## Mo2S3Se in Pm, #6
r2SCAN+D3(BJ) results
calculated direct band gap: 1.657 eV

## GaAlAsSb in R3m, #160
PBE0@PBE results
calculated direct band gap: 1.649 eV

## HfZrS4 in C2/m, #12
HSE06@PBE results
calculated direct band gap: 1.912 eV

## GaAlO3 in R-3, (0001) surface, 8.9 Å film
WC results
calculated direct band gap: 3.475 eV
experiment: GaAlO3 (alloy, R-3c): band gap 6.45 eV (film, XPS energy-loss onset)

## antimony oxybromide (SbOBr) in P4/nmm, #129, free-standing 2D crystal, 2L
HSE06 results
calculated direct band gap: 3.113 eV

## WSSe in R3m, #160
HSE06 results
calculated direct band gap: 2.282 eV
experiment: WSSe (alloy, P63/mmc): optical gap 1.77 eV (1 layer, micro-photoluminescence peak)

## zinc-blende SnGe(110), film thickness: 6.5 Å, termination: H
PBE results
calculated direct band gap: 0.931 eV

## CaZn2As2 in P-3m1, (11-20) surface, 4.2 Å film
PBE+D3 results
calculated direct band gap: 1.528 eV

## Pb2SnSSe2(11-20) in P3m1, #156, t_film = 8.6 Å
PBE results
calculated direct band gap: 1.189 eV

## CdZn3O4(11-20) in P3m1, #156, t_film = 8.2 Å
HSEsol results
calculated direct band gap: 2.406 eV
experiment: CdZn3O4 (alloy, P63mc): band gap 2.46 eV (film, near-band-edge luminescence)

## Mg2ZnO3 in Immm, (001) surface, 4.5 Å film
HSE06 results
calculated direct band gap: 1.754 eV

## Y2GeI2 in R-3m, #166, free-standing 2D crystal, 3L
r2SCAN0 results
calculated direct band gap: 1.857 eV

## Pb3S2Se(110) in I4/mmm, #139, t_film = 12.2 Å
PBE results
calculated direct band gap: 1.150 eV

## HgZnS2(11-20) in R3m, #160, t_film = 5.9 Å
HSE06@PBE results
calculated direct band gap: 2.536 eV

## CdBiO2Cl in P21/m, #11
PBE+D3 results
calculated direct band gap: 3.091 eV

## Mg3Se2S(010) in Cmc21, #36, t_film = 7.2 Å
HSE06@PBE results
calculated direct band gap: 3.844 eV

## ZnSnO3 in C2/m, (001) surface, 11.8 Å film
HSE06@PBE results
calculated direct band gap: 3.259 eV
experiment: bulk ZnSnO3 (R-3): band gap 3.7 eV (powder, optical absorption)

## InAlN2(11-20) in R3m, #160, t_film = 5.0 Å
HSE06@PBE results
calculated direct band gap: 1.562 eV
experiment: Al0.5In0.5N (alloy, wurtzite, P63mc): optical gap 2.56 eV (film, sputtered on sapphire, degenerate n-type 10^20-10^21 cm-3, Burstein-Moss shifted)

## AlBN2(11-20) in R3m, #160, t_film = 7.2 Å
PBE results
calculated direct band gap: 2.242 eV

## cesium hexabromoselenate (Cs2SeBr6) in Fm-3m, #225
HSE06@PBE results
calculated direct band gap: 2.907 eV

## antimony triselenide (Sb2Se3) in Pnma, #62
PBE+D3(BJ) results
calculated direct band gap: 0.818 eV
experiment: smallest direct gap 1.22 eV

## HfSn2S6 in R-3, sheet, 2 layers
HSE06@PBE results
calculated direct band gap: 1.974 eV

## Ga2TeSe in P-3m1, #164, free-standing 2D crystal, 3L
HSE06 results
calculated direct band gap: 1.595 eV
experiment: GaTe0.5Se0.5 (alloy, monoclinic, C2/m): band gap 1.8 eV (nanostructure, photoluminescence)

## CdZnSeTe(11-20) in R3m, #160, t_film = 6.6 Å
revPBE+D3 results
calculated direct band gap: 1.788 eV